Computed values

HgCdS2 (Cm), on the lattice of HgZnS2; r2SCAN; calculated bandgap energy 0.77 eV
ZnSn2GeO4 (Cm); rSCAN; calculated bandgap energy 1.55 eV
YScInN3 (I4mm), -2% (100) biaxial strain; PBE; calculated bandgap energy 0.56 eV
BaPO3 (P21/c); AM05; calculated bandgap energy 5.27 eV
CuInSSe (R3m), +0.5% [11-20] uniaxial strain; TPSS; calculated bandgap energy 0.00 eV; vs experimental value: unstrained CuInSSe (alloy, I-42d): band gap = 1.2 eV
Al4As3Sb (R3m), +1.2% biaxial strain in the (10-10) plane; PBEsol; calculated bandgap energy 0.47 eV
GaAlO3 (R3c), -1% (0001) biaxial strain; HSE06@PBE; calculated bandgap energy 6.17 eV; vs experimental value: GaAlO3 (alloy, R-3c): band gap = 6.45 eV (film, XPS energy-loss onset)
Au5Sn (R32); r2SCAN; calculated bandgap energy 0.00 eV; vs experimental value: band gap = 0 eV (a metal, no gap)